{"compound": "InGa4As4P", "space_group": "R3m, No. 160", "method": "r²SCAN+rVV10", "remark": "the crystal is unstable", "energy released on reaction with solid magnesium [eV per Mg atom]": 0.95}
{"compound": "AlP0.9375Sb0.0625/In0.3125Ga0.6875P heterojunction, coherently strained to (001)-oriented In0.3125Ga0.6875P", "method": "HSE06 with spin–orbit coupling", "conduction band offset E_c(In0.3125Ga0.6875P) − E_c(AlP0.9375Sb0.0625) [eV]": 0.567, "valence band offset E_v(AlP0.9375Sb0.0625) − E_v(In0.3125Ga0.6875P) [eV]": -0.213, "computed E_g(AlP0.9375Sb0.0625) [eV]": 1.79, "computed E_g(In0.3125Ga0.6875P) [eV]": 2.14}
{"compound": "P63/mmc Mg(10-10) on C2/m CuAl(10-1)", "method": "r²SCAN+rVV10", "separation work [J/m^2]": 1.79, "shortest distance across the interface [Å]": 2.53, "contact potential difference Φ(Mg) − Φ(CuAl) [eV]": -0.835}
{"compound": "β-Al0.25In0.25Ga1.5O3/β-AlIn0.5Ga0.5O3 heterojunction, coherently strained to (001)-oriented β-Ga2O3", "method": "a dielectric-dependent hybrid with spin–orbit coupling", "remark": "this method failed a lab check: barrier for holes", "valence band offset E_v(β-Al0.25In0.25Ga1.5O3) − E_v(β-AlIn0.5Ga0.5O3) [eV]": -0.0336}
{"compound": "amorphous Si0.7Y0.3O1.85/4H-SiC", "method": "r²SCAN with hybrid band edges", "remark": "a learned potential made the glass; this method failed a lab check: barrier for electrons", "conduction-edge offset (barrier for electrons) [eV]": 1.96}
{"compound": "I-42d ZnSnAs2(110) on Fm-3m Li2Se(110)", "method": "r²SCAN+rVV10 with HSE06 band edges", "valence band offset E_v(ZnSnAs2) − E_v(Li2Se) [eV]": 1.65, "conduction band offset E_c(ZnSnAs2) − E_c(Li2Se) [eV]": -1.39}
{"compound": "monoclinic Mg3P2O8(011)/hexagonal ZnO(11-20) heterojunction", "method": "r²SCAN+rVV10 with HSE06 band edges", "valence band offset E_v(Mg3P2O8) − E_v(ZnO) [eV]": -1.42, "conduction band offset E_c(Mg3P2O8) − E_c(ZnO) [eV]": 3.31}
{"compound": "cubic BeS(110) grown on orthorhombic Si2CN4(100)", "method": "r²SCAN+rVV10", "separation work [J/m^2]": 0.910, "shortest distance across the interface [Å]": 1.62, "interface dipole barrier [eV]": -0.0474}
{"compound": "Pm-3n Mo3Ga(110) on I-42d CuAlSe2(101)", "method": "r²SCAN+rVV10", "remark": "this method failed a lab check: work of separation", "separation work [J/m^2]": 2.57}
{"compound": "MnP-type nickel monogermanide", "expt.": "volume 13.40 Å³/atom (diffraction)", "method": "r2SCAN", "mean atomic volume [Å³/atom]": 13.3}
{"compound": "Ir(111) on Hf-ended SrHfO3(010) (orthorhombic perovskite structure)", "method": "r²SCAN+rVV10", "remark": "this method failed a lab check: a work of adhesion's change between two substrates", "ideal work of separation (W_sep) [J/m^2]": 1.57, "work of adhesion W_ad (at most 2γ_metal) [J/m^2]": 1.57, "angle of contact [°]": 117}
{"compound": "hexagonal Hf(0001) grown on trigonal SnS2(0001)", "method": "r²SCAN+rVV10", "remark": "this method failed a lab check: work of separation", "separation work [J/m^2]": 3.56}